{"formula": "lutetium oxyorthosilicate (Lu2SiO5)", "sg": "#14", "xc": "vdW-DF-cx", "theoretical largest gap near E_F [eV]": 4.565, "theoretical E_gap (HOMO-LUMO) [eV]": 4.565, "observed": "Lu2SiO5 (C2/c): optical gap = 6.6 eV (8 K)"}
{"formula": "Cs2GeF2Cl4", "sg": "#139", "xc": "PBEsol", "remark": "doubtful", "harmonic average of the effective mass of holes over crystal directions [mₑ]": 1.460}
{"formula": "AgInTiS3", "sg": "#63", "xc": "HSE06", "electron effective mass m* [mₑ]": 0.83}
{"formula": "LaPtAlO6", "sg": "P312", "case": "neutral O vacancy, 27-atom cell, from the pure elements", "xc": "BEEF-vdW", "remark": "doubtful: it includes the strain energy of another functional's geometry", "E_form [eV]": 1.10}
{"formula": "MgVO2", "sg": "C2/m", "case": "Sr substituting for Mg, 1 in 8", "xc": "r²SCAN", "total magnetic moment per cell [μB]": 0.000, "maximum spin magnetic moment on a single atom [μB]": 2.328}
{"formula": "AlB2-type BaGa2", "xc": "r2SCAN+rVV10", "average DOS within approximately ±0.2 eV of the Fermi level [states/eV per atom]": 0.567, "mean Fermi speed [10⁵ m/s]": 3.329}
{"formula": "Mg14AgIn", "sg": "#123", "case": "neutral vacant Mg site (site 3 of 5), 32-atom cell, from the pure elements", "xc": "r²SCAN", "E_form [eV]": 0.71}
{"formula": "ZrNbRu2", "sg": "#123", "case": "neutral antisite Nb on the Zr sublattice, 32-atom cell, from the pure elements", "xc": "HSE06", "remark": "doubtful: it includes the strain energy of another functional's geometry", "E_form [eV]": 1.05}
{"formula": "V5Tl", "sg": "#65", "xc": "HISS+SOC", "volume per atom [Å³ per atom]": 14.3}
{"formula": "Cu2PdGeSe4", "sg": "#121", "xc": "HSE06", "average DOS within approximately ±0.4 eV of the Fermi level [states/eV per atom]": 0.267}
{"formula": "Si11C3", "sg": "Cm", "case": "Sn substituting for Si (site 7 of 11), 1 in 33", "xc": "PBEsol", "substitutional energy [eV]": 1.31}
{"formula": "Ti4CuGaN2", "sg": "#187", "case": "neutral Cu interstitial, 32-atom cell", "xc": "r²SCAN", "average DOS within approximately ±0.4 eV of the Fermi level [states/eV per atom]": 0.540}